Simulation summary

| Compound | Space group | Case | Theory | Remark | Result | experimental value |
|---|---|---|---|---|---|---|
| Bi1 Cs1 Ga1 H1 | P3m1, no. 156 | (11-20) surface, 13.6 Å thin film | r2SCAN | - | electron affinity 2.36 eV | - |
| Ca1 Mo1 N4 Sr2 | Pmn2₁, no. 31 | - | r²SCAN+D3(BJ)-ATM | - | calculated widest gap near the Fermi level 2.468 eV; calculated gap between filled and empty levels 2.468 eV | - |
| RbCrVCl6 | P312 | (11-20) surface, 12.4 Å film | LDA | - | largest spin moment on one atom 3.453 μB | - |
| wolframite-type ScNbO4 | P2/c | La substituting for Sc, 1 in 4 | r2SCAN | - | lattice constant a 4.937 Å; lattice constant b 5.682 Å; lattice constant c 5.207 Å; mean distance from the doped site to its 6 nearest neighbours 2.388 Å; change in volume per atom 4.429 % | - |
| B2 C2 Sr1 | P4/mbm, no. 127 | (100) surface, 5.4 Å thin film | HSE06 | doubtful: it includes the strain energy of another functional's geometry | surface energy 2.03 J/m² | - |
| H6 Mn1 Na1 Rb2 | P-3m1, no. 164 | (11-20) surface, 11.9 Å thin film | HSE06 | - | electron affinity 1.48 eV | - |
| I12 Ru1 Y7 | R-3, no. 148 | Lu at the Y position (6-fold site), 1 of 14 replaced | r2SCAN | - | lattice constant a 15.59 Å; lattice constant c 10.88 Å; mean distance from the doped site to its 6 nearest neighbours 2.984 Å; change in volume per atom -0.339 % | - |
| epsilon-InSe | P-6m2 | Y substituting for In (site 2 of 2), 1 in 16 | LDA | - | calculated widest gap near the Fermi level 0.292 eV; calculated gap between filled and empty levels 0.292 eV | undoped InSe (P-6m2): band gap = 1.31 eV (4 K, near-band-edge photoluminescence peak) |